W2NiPt [Pmm2] / PET-OMat-S (machine-learned potential) / mean atomic volume: 14.6 A^3/atom
wurtzite InN [P6_3mc] / GFN1-xTB (tight binding) (remark: without LO-TO splitting) / top zone-centre optical mode: 432 1/cm; vs experiment: InN (F-43m): highest zone-centre phonon 457 cm⁻¹ (film, Raman scattering)
ordered In0.2Ga0.8P0.8Sb0.2 [R3m], uniaxial [0001] strain of +0.5% / GGA-PBEsol / mean atomic volume: 22.8 A^3/atom
GeSi2 [I-4m2], +2% uniaxial strain along [001], other dimensions held / GGA-PBE / mean NN distance: 2.413 Å / minimum first-shell distance around Si: 2.396 Å / d_max from Si to its first coordination shell: 2.435 Å
KSbN2O8 [R-3], (0001) in-plane biaxial strain of +3% / GGA-PBE / strain along the (0001) plane normal: -3.070 %
GeSi11C2 [R3m], -2.4% biaxial strain in the (0001) plane / GFN1-xTB (tight binding) / average DOS within approximately ±0.4 eV of the Fermi level: 0.163 states/eV per atom
CdO, 2D sheet, in-plane strain: -2.4%, biaxial / LDA / E_vac − E_F: 4.10 eV
ZnSe2 [P63/mmc] / LDA / ΔH_f: -0.06 eV per atom
CdMnS2 [I-42d] / SevenNet-0 (machine-learned potential) / B_0: 54 GPa
Cd2MnS2Se [P3m1] / SevenNet-l3i5 (machine-learned potential) (remark: not the ground state) / lowest ω_opt(Γ) (< 0 if imaginary): 30.71 1/cm
4H-SiC [P6_3mc], P63mc (form 1) before relaxation / LDA / calculated density: 3.259 g/cm3 / mean NN distance: 1.877 Å / a-axis lattice constant: 3.066 Å / c lattice constant: 10.04 Å / shortest Si–X distance (X any atom): 1.876 Å; vs experiment: density 3.2 g/cm³ (4-layer polytype, ceramic, sintered, mixed 4H/6H, powder with 1.69 wt% O), a = 3.08 Å (4H, may contain about 1 at% Al, X-ray diffraction)
B2 FeAl, uniaxial [001] strain of -2% / LDA / average DOS within approximately ±0.2 eV of the Fermi level: 1.093 states/eV per atom / mean carrier speed at the Fermi energy: 3.184 10⁵ m/s / spin polarization around the Fermi energy: -64.28 % / largest local magnetic moment (spin contribution): 0.684 Bohr magnetons; vs experiment: unstrained FeAl (Pm-3m): ordered moment 0 μB (for Fe)
ZrNbC [P2/m], at the lattice parameters of TaNbC / SCAN / average DOS within approximately ±0.2 eV of the Fermi level: 0.615 states/eV per atom
hematite (Fe2O3), spin-paired calculation / r²SCAN / mean atomic volume: 8.5 A^3/atom; vs experiment: Fe2O3 (R-3c): volume 10.06 Å³/atom (diffraction)
AgCdVO4 [Pnma], -3.6% uniaxial strain along [001] / GGA-PBE / d_max from O to its first coordination shell: 1.790 Å / average transverse strain: 1.322 %
RhCu [P-6m2], (0001) in-plane biaxial strain of +1% / GGA-PBEsol / strain along the (0001) plane normal: -0.752 %